Calculated properties

* cobalt(II) chloride, free-standing 2D crystal: PW91 largest on-site spin moment 2.513 μ_B
* monoclinic Nb3AsP2 (#8): LAK (remark: doubtful: the average over energy may be far from the value at the Fermi level itself, and can even change the other way) average DOS within approximately ±0.4 eV of the Fermi level 0.235 states/eV per atom
* trigonal CaCd2As2 (#164), -1.5% biaxial strain in the (0001) plane: PBEsol+D3(BJ) me* 0.05 mₑ
* hexagonal CoPd (#187), on the lattice of CoCu: DFT (PBE) average nearest-neighbor distance 2.495 Å, mean distance d_avg of the 12 nearest atoms from the Pd site 2.531 Å
* HP3-silicon disulfide, -1.5% uniaxial strain along [100]: DFT (PBEsol) elastic strain energy 0.483 meV atom⁻¹, applied uniaxial stress (σ > 0 for tension) -0.472 GPa
* RuGa2 (Fddd): DFT (PBEsol) modulus of rigidity (Hill average) 98.70 GPa, Young's modulus (Voigt–Reuss–Hill average) 250.5 GPa, VRH Poisson's ratio 0.269, aggregate compressional wave velocity VP 5.704 km/s, transverse acoustic velocity vT in polycrystalline form 3.206 km/s, elastic Debye temperature θD 442.1 K; vs expt.: Debye temperature = 450 K (orthorhombic TiSi2 type, ceramic, from elastic constants, ultrasonic pulse echo)
* tetragonal CuNi (#123): WC calculated band gap 0.0 eV
* Cu2InAlO4 (P-3m1): SevenNet-0 (machine-learned potential) ΔEf -1.5 eV/atom
* cubic MgAl (#221): MEAM (force field) ΔE relative to the CuPt-type structure 1.96 meV atom⁻¹
* orthorhombic CuAlZr2O6 (#25), at 5 GPa: DFT (PBEsol) average volume per atom 12 Å³ per atom
* hexagonal cadmium sulphide (#186), at 12 GPa: RPBE average volume per atom 23 Å³ per atom; vs expt.: CdS (F-43m) at ambient pressure: volume = 24.81 Å³/atom (diffraction)
* orthorhombic Ge2N2O (#36), -2.4% biaxial strain in the (100) plane: HSE06@PBE calculated lowest direct bandgap 4.318 eV
* orthorhombic ScPb2TaO6 (#38): DFT (PBEsol) transverse acoustic velocity vT in polycrystalline form 2.439 km/s, elastic Debye temperature θD 339.9 K
* germanium: DFT (PBEsol) modulus of rigidity (Hill average) 46.04 GPa, Young's modulus (Voigt–Reuss–Hill average) 113.0 GPa, single-crystal elastic constant C11 111.6 GPa, single-crystal elastic constant C44 58.93 GPa, VRH Poisson's ratio 0.228, empirically predicted hardness HV 6.952 GPa; vs expt.: shear modulus = 54.6 GPa, Young's modulus = 131.9 GPa (298 K), C11 = 128.4 GPa (single crystal, 298 K, adiabatic), C44 = 67.3 GPa (diamond structure, elastic wave velocity), Poisson's ratio = 0.207 (isotropic average of measured elastic constants), Knoop hardness = 780 kgf/mm², or 7.65 GPa (diamond, 300 K)
* Ca3MgO4 (P4/mmm): r2SCAN+rVV10 average volume per atom 13 Å³ per atom
* rhombohedral ScBi2FeO6 (#146), +2.25% biaxial strain in the (0001) plane, other dimensions held: DFT (PBEsol) (remark: not the ground state) largest on-site spin moment 3.690 μ_B, ⟨σ∥⟩ (tension positive) 6.530 GPa
* LiNbO3-type zinc metagermanate (#161), -2% biaxial strain in the (10-10) plane: DFT-LDA me* 0.25 mₑ
* cubic DyPtBi (#216), -1% biaxial strain in the (001) plane: DFT (PBE) mass density 12.18 g/cm3, average nearest-neighbor distance 2.928 Å, shortest bond length from Dy to its first coordination sphere 2.928 Å, first-shell Dy bond distance (max.) 2.928 Å
* orthorhombic Ti2CoAl3 (#25): r2SCAN meta-GGA net magnetization 0.2 μB/atom
* trigonal ordered GaTe0.5Se0.5 (#156), +1.6% biaxial strain in the (0001) plane: DFT-LDA elastic strain energy 3.763 meV atom⁻¹, ⟨σ∥⟩ (tension positive) 1.448 GPa
* rhombohedral KCd4P3 (#166): DFT-LDA (remark: without LO-TO splitting) highest Γ-point phonon frequency 286 cm⁻¹
* hexagonal silicon dioxide (#180): BKS (force field) average volume per atom 14 Å³ per atom; vs expt.: volume = 13.23 Å³/atom (diffraction)
* monoclinic PbZn3SeSTe2 (#8): DFT-LDA ΔEf -0.4 eV/atom
* tetragonal ordered ZnS0.5Se0.5 (#115): DFT (PBEsol) energy relative to the P3m1 phase -3.66 meV atom⁻¹
* orthorhombic MgAgPO4 (#63): MACE-MPA-0+D3(BJ) (machine-learned potential) softest optical mode frequency at q = 0 (negative if unstable) 62.54 cm⁻¹
* hexagonal GaVC2 (#186): DFT (PBEsol) average volume per atom 12 Å³ per atom
* tetragonal TaSbSe5 (#107): MACE-MPA-0 (machine-learned potential) average volume per atom 47 Å³ per atom
* PbZrO3 (P4mm), -1% biaxial strain in the (001) plane: DFT (PBEsol) (remark: without LO-TO splitting) highest Γ-point phonon frequency 566 cm⁻¹
* trigonal GaAl2N3 (#156), +0.5% biaxial strain in the (0001) plane: PET-OMAD-S (machine-learned potential) average volume per atom 11 Å³ per atom
* trigonal PbSi4C4Sn (#156): PET-OMat-S (machine-learned potential) ΔEf 0.3 eV/atom
* monoclinic Hf2TiTaN4 (#10), on the lattice of Hf2TiVN4: SCAN average DOS within approximately ±0.2 eV of the Fermi level 0.359 states/eV per atom
* HfTaNb2Si4 (Pmmm), at 10 GPa: DFT (PBE) first-shell Si bond distance (max.) 2.981 Å, ΔV/V -5.645 %